Simulation summary

crystal	symmetry	system	theory	remark	calculated smallest valence-to-conduction band gap at the same k-point [eV]	experimental value
Si2COS	Cc	-2.4% uniaxial strain along [010], other dimensions held	PBE0@PBE	-	4.727	-
Ag₂KPS₄	I4̄2m	at 2 GPa	GGA-PBEsol	-	1.401	-
Sn₂KCsBr₆	P4/mmm	keeping the CsKSn₂I₆ lattice	HSE06@PBE	-	1.781	-
InGa3S4	P3m1	+3% uniaxial strain along [1-100], other dimensions held	LDA	-	0.933	-
AlGaO₃	R3c	ε_biax = +0.75% in the (101̄0) plane	GGA-PBEsol	-	3.855	AlGaO3 (alloy, R-3c): band gap 6.45 eV (film, XPS energy-loss onset)
GeSiP₂	P3m1	at 2 GPa	HSE06	-	1.447	-
GeSi₅N₈	I4̄	+2% (110) biaxial strain, out-of-plane dimension fixed	GFN1-xTB (tight binding)	-	3.300	-
cinnabar-type HgSe	P3221	on the lattice of HgS	HSE06	-	1.209	unstrained HgSe (F-43m): band gap 0.0 eV (zero-gap material)
In2GaAlO6	P-6m2	-	MS2	-	2.100	-
Sb₂Se₂Te	R3m	ε_biax = +1.5% in the (0001) plane	GW (G₀W₀@PBE)	doubtful: the step to a band edge, which was taken from another method's bands, may not hold here	0.182	-
GaAlN2	P3m1	-0.5% biaxial strain in the (0001) plane	HSE06	-	4.162	-
LuAgS2	I41/amd	+0.8% biaxial strain in the (100) plane	HSE06@PBE	-	3.546	-